Simulation summary

According to Stillinger-Weber (force field), Zn2CdSSe2 (Cm, #8) (remark: without LO-TO splitting) has a highest zone-center phonon frequency of 432 cm⁻¹. At the GGA-PBE level, SnGe2Se3(11-20) (P3m1, #156) (4.0 Å film) shows a calculated band gap of 1.00 eV. At the WC level, SiGeO4 (P6_3, #173) (remark: doubtful: it includes the strain energy of another functional's geometry) shows a formation energy of -2.15 eV per atom. At the PBE+D3 level, a 2D sheet of SnMgO2I2 (Pmm2, #25) (2 layers) (remark: doubtful) shows a work function of 5.75 eV. At the DFT-LDA level, RuGe(110) (Pm-3m, #221) (17.0 Å film) shows a surface energy of 1.63 J/m². According to HSE06@PBE, a 2D sheet of 3R-WS2 (R3m, #160) (1 layer) has a calculated band gap of 2.37 eV. In experiments on WS2 (R3m), the band gap is 2.56 eV (film, 1 layer, UPS and inverse photoemission). At the GGA-PBE level, PtW (P4/mmm, #123) shows a density of states within about 0.4 eV of the Fermi level of 0.766 states/eV per atom. At the HSE level, Al4P3As(11-20) (R3m, #160) (9.8 Å film) shows an ionization potential of 6.05 eV. At the GGA-PBEsol level, GaMnNi2(100) (I4/mmm, #139) (3.7 Å film) shows a density of states within about 0.2 eV of the Fermi level of 0.586 states/eV per atom, a spin polarisation near the Fermi level of -7.47 % and a largest spin moment on one atom of 3.708 μB. According to DFT-LDA, the (11-20) surface of CdMgSSe (R3m) (6.2 Å film) (remark: doubtful: it includes the strain energy of another functional's geometry) has a surface energy of 0.58 J/m². At the PBE+D3(BJ) level, a 2D sheet of Sn3Se2S4 (P-1, #2) (1 layer) (remark: doubtful) shows a mean electron effective mass of 0.36 electron masses. According to GGA-PBE, the (111) surface of fluorite-type SrCl2 (Fm-3m) (8.0 Å film) has an ionization potential of 7.29 eV.